1. NbSe2 (space group #205): HSE06+D3(BJ) B_0 121 GPa [measured: NbSe2 (P63/mmc): bulk modulus = 41 GPa]
2. Ru2FeNiAl4 (space group #99): DFT (PBEsol) calculated band gap 0.00 eV
3. NbMoSi2C4 (space group P3m1): DFT (PBEsol) volume per atom 11.8 Å³/atom
4. Ba2MnO3 (space group P-3m1), at 16 GPa: DFT (PBEsol) volume per atom 14.6 Å³/atom [measured: Ba2MnO3 (Cc) at ambient pressure: volume = 17.88 Å³/atom (diffraction)]